Computed values

chalcopyrite ZnGeP<sub>2</sub> (#122), +0.5% uniaxial strain along [001]
functional: WC
cell volume per atom: 20 A^3/atom
observed: unstrained ZnGeP2 (I-42d): volume = 20.05 Å³/atom (diffraction)

cubic GeSe
functional: PET-MAD-S 1.6 (machine-learned potential)
compression modulus: 58 GPa
observed: GeSe (Pnma): bulk modulus = 37.9 GPa